According to DFT (PBEsol), Ba3SSe2 in P-3m1 has a volume per atom of 34.1 Å3/atom. According to rVV10, C6H4INO in P2_1 has a volume per atom of 12.4 Å3/atom. At the HSE12s level, Ta4RhNi in I422 shows a volume per atom of 16.1 Å3/atom. According to PET-MAD-S 1.6 (machine-learned potential), Al5N2Sb3 in Cm has a volume per atom of 19.7 Å3/atom. At the HSE06 hybrid DFT level, Fe3TiHfP2 in R3m shows a volume per atom of 12.3 Å3/atom. According to optB88-vdW, Hg3Pt3La2 in Amm2 has a volume per atom of 22.3 Å3/atom. At the r2SCAN meta-GGA level, CuCdGe2As4 in I-4 shows a volume per atom of 23.2 Å3/atom. In the lab, PuCl3 (P63/m) shows a volume of 24.99 Å³/atom (diffraction). At the SevenNet-l3i5 (machine-learned potential) level, PuCl3 in P6_3/mmc shows a volume per atom of 23.6 Å3/atom. At the r²SCAN+rVV10 level, MoSnTe4 in Cm shows a volume per atom of 28.6 Å3/atom. At the r2SCAN meta-GGA level, Ir5Sc4Y in P4/mmm (under biaxial strain of +1.6% in the (001) plane) shows a volume per atom of 17.6 Å3/atom. According to r2SCAN meta-GGA, Ge4SSeTe2 in R3m (R3m order with 10% unlike pairs) has a volume per atom of 25.0 Å3/atom. At the DFT (PBEsol) level, MgCo2BiO6 in R3 (-3% biaxial strain in the (0001) plane) shows a volume per atom of 9.7 Å3/atom. When TaTe2 (C2/m) is measured, the volume is 26.32 Å³/atom (diffraction). At the DFT-LDA level, 2H-TaTe2 shows a volume per atom of 25.4 Å3/atom. According to PET-OMat-S (machine-learned potential), Cr3ZrHf2N6 in P-62m has a volume per atom of 9.9 Å3/atom. According to r2SCAN meta-GGA, Al4Ru2TaTi in P4mm has a volume per atom of 15.6 Å3/atom. At the rev-vdW-DF2 level, PtS2F2 in C2/m (pressurized to 1.5 GPa) shows a volume per atom of 18.1 Å3/atom. According to BEEF-vdW, ordered GaTe0.5S0.5 in P-3m1 (-1.6% [1-100] uniaxial strain) has a volume per atom of 28.4 Å3/atom. At the r2SCAN meta-GGA level, Cu4Ni3Mo in P-4m2 (remark: doubtful) shows a volume per atom of 11.6 Å3/atom. According to MACE-MPA-0 (machine-learned potential), Sn2CdZnO6 in R3 has a volume per atom of 12.3 Å3/atom. At the DFT (PBEsol) level, Na2ZnGeTe4 in I-4 (remark: doubtful: it relaxed to a cell whose proportions differ from the given one's by over 8%) shows a volume per atom of 32.4 Å3/atom. According to DFT (PBEsol), Al7As3Sb4 in R3m has a volume per atom of 26.5 Å3/atom. At the DFT (PBEsol) level, Mn3Mg4S6Se in R3m shows a volume per atom of 22.4 Å3/atom. In the lab, WO3 (P21/c) at ambient pressure shows a volume of 13.24 Å³/atom (diffraction). At the r²SCAN+SOC level, orthorhombic WO3 in Pbcn (pressurized to 12 GPa) shows a volume per atom of 11.7 Å3/atom. At the r2SCAN meta-GGA level, Co4P4Se3S in R3 (under biaxial strain of +2% in the (11-20) plane) shows a volume per atom of 14.6 Å3/atom.